{"formula": "Ni3Ti-type HfPd3", "lab value": "volume = 15.57 Å³/atom (diffraction)", "xc": "MS2", "V/N [Å^3/atom]": 15.5}
{"formula": "full-Heusler Co2FeSi", "lab value": "a = 5.66 Å (full-Heusler L2_1)", "xc": "r²SCAN+D4", "unit cell dimension a [Å]": 5.585}
{"formula": "fluorite-type AuGa2", "xc": "BEEF-vdW", "shear modulus of a randomly oriented polycrystal [GPa]": 13.5, "polycrystalline elastic modulus E [GPa]": 37.4, "Poisson coefficient ν in the isotropic approximation": 0.379, "elastic tensor component C11 [GPa]": 63.1, "elastic tensor component C12 [GPa]": 45.7, "elastic tensor component C13 [GPa]": 45.7}
{"formula": "InBr3", "sg": "C2/m", "lab value": "formation enthalpy = -97.2 kcal/mol (298 K)", "xc": "vdW-DF2", "E_form [eV/atom]": -0.80}
{"formula": "CdI2-type PdTe2", "xc": "DFT-r2SCAN", "cohesive energy [eV/atom]": 3.21}
{"formula": "orthorhombic CsOH", "sg": "Cmc2_1, no. 36", "xc": "DFT-r2SCAN", "V/N [Å^3/atom]": 18.6}
{"formula": "alpha-TeO2", "sg": "P4_12_12, no. 92", "lab value": "volume = 14.70 Å³/atom (diffraction)", "xc": "r²SCAN0", "V/N [Å^3/atom]": 14.8}
{"formula": "1T-TiTe2", "sg": "P-3m1", "lab value": "a = 3.77, c = 6.49 Å (hexagonal)", "xc": "r²SCAN-L", "unit cell dimension a [Å]": 3.807, "c-axis lattice parameter [Å]": 6.920}
{"formula": "gamma′-Fe4N", "sg": "Pm-3m", "lab value": "Fe4N (P-43m): volume = 10.89 Å³/atom (diffraction)", "xc": "rev-vdW-DF2", "V/N [Å^3/atom]": 10.7}
{"formula": "monoclinic BaTi5O11", "sg": "P2_1/c, no. 14", "xc": "DFT-r2SCAN", "clamped-ion dielectric permittivity ε(∞)": 5.41}
{"formula": "orthorhombic SrSn2Se4", "sg": "Fdd2, no. 43", "lab value": "volume = 28.99 Å³/atom (293 K, diffraction)", "xc": "vdW-DF2", "V/N [Å^3/atom]": 34.0}
{"formula": "tetragonal LaB4", "sg": "P4/mbm, no. 127", "lab value": "a = 7.324, c = 4.181 Å (UB4 type, powder, 298 K, X-ray diffraction)", "xc": "DFT-HSE06", "unit cell dimension a [Å]": 7.294, "c-axis lattice parameter [Å]": 4.163}
{"formula": "fluorite CdF2", "sg": "Fm-3m", "lab value": "a = 5.4 Å (fluorite, 298 K)", "xc": "rVV10", "unit cell dimension a [Å]": 5.459}
{"formula": "cubic Co2MnGe", "sg": "Fm-3m, no. 225", "lab value": "ordered moment = 0.75 μB (for Co, spin moment, neutron scattering), ordered moment = 3.6 μB (L21, for Mn)", "xc": "PBE+D3", "spin magnetic moment of Co [Bohr magnetons]": 1.04, "spin magnetic moment of Mn [Bohr magnetons]": 2.93}
{"formula": "monoclinic NiP2", "case": "on the r2SCAN structure", "lab value": "optical gap = 0.73 eV (298 K)", "xc": "r²SCAN0", "computed Eg (direct) [eV]": 2.32}
{"formula": "orthorhombic RbCuZrS3", "sg": "Cmcm, no. 63", "xc": "PBE0", "E_form [eV/atom]": -1.45}